Within DFT-r2SCAN, CuCdZnAlTe4 (space group I-4) is found to have a volume of 29.5 Å³ per atom.

Within DFT-r2SCAN, ZnCd4Ge2Te7 (space group P3m1) is found to have a volume of 32.0 Å³ per atom.

Within DFT-r2SCAN, apatite-type Y2Pb3Si3O12 is found to have a volume of 14.0 Å³ per atom.

Measurements on CuS (P63/mmc) find a volume of 17.01 Å³/atom (diffraction). Within DFT-r2SCAN, covellite copper(II) sulfide (space group P6_3/mmc) is found to have a volume of 16.8 Å³ per atom.